First-principles data

According to revTPSS, Zr3Ti2S10 (P-1) has a calculated width of the largest electronic gap close to EF of 0.454 eV and a calculated HOMO-LUMO gap of 0.454 eV.
According to HSE06, orthorhombic Bi1 Ca2 Mg1 Sb1 (Cmc21) has a calculated width of the largest electronic gap close to EF of 0.837 eV and a calculated HOMO-LUMO gap of 0.837 eV.
Experiment gives undoped MgO (rock-salt, Fm-3m) a band gap of 7.8 eV (approximate). At the r²SCAN level, a Pb substitutional on Mg (Pb_Mg) in rock salt magnesium oxide (1 of 27 replaced) shows a calculated width of the largest electronic gap close to EF of 3.399 eV and a calculated HOMO-LUMO gap of 3.399 eV.
According to HSE12s, trigonal ordered Hg0.25Zn0.75S0.75Te0.25 (P3m1) has a calculated width of the largest electronic gap close to EF of 0.781 eV and a calculated HOMO-LUMO gap of 0.781 eV.
According to r2SCAN+rVV10, a Mg substitutional on Cu (Mg_Cu) in rhombohedral Cu3 Nb1 S3 Se1 (R3m) (1 of 12 replaced) has a calculated width of the largest electronic gap close to EF of 1.393 eV and a calculated HOMO-LUMO gap of 0.000 eV.
At the r²SCAN level, tetragonal Cs1 F2 (I4/mmm) shows a calculated width of the largest electronic gap close to EF of 1.960 eV and a calculated HOMO-LUMO gap of 1.960 eV.
At the HSE06 level, monoclinic ordered Ga0.875Al0.125P (Pm) shows a calculated width of the largest electronic gap close to EF of 2.195 eV and a calculated HOMO-LUMO gap of 2.195 eV.
At the CAM-B3LYP level, orthorhombic Cd3 Pb1 S1 Se3 (Pmm2) shows a calculated width of the largest electronic gap close to EF of 3.886 eV and a calculated HOMO-LUMO gap of 3.886 eV.
Experimentally, undoped AgNCO (Cmcm) has an optical gap of 4.0 eV (optical). At the HSE06 level, Si substituting for O in AgNCO (Cmcm) (12.5% Si) shows a calculated width of the largest electronic gap close to EF of 0.891 eV, a calculated HOMO-LUMO gap of 0.790 eV, a total spin magnetic moment of the cell of 2 μB and a maximum local spin moment of 0.182 μB.
At the HSEsol level, a Cu substitutional on Ag (Cu_Ag) in cubic silver tetracyanoborate (P-43m) (1 of 4 replaced) shows a calculated width of the largest electronic gap close to EF of 5.012 eV and a calculated HOMO-LUMO gap of 5.012 eV.
According to HSE06, monoclinic ordered In0.25Al0.75As0.5Sb0.5 (Cm) has a calculated width of the largest electronic gap close to EF of 1.212 eV and a calculated HOMO-LUMO gap of 1.212 eV.
At the HSEsol level, cubic Cd1 Cl3 Fr1 (Pm-3m) shows a calculated width of the largest electronic gap close to EF of 2.916 eV and a calculated HOMO-LUMO gap of 2.916 eV.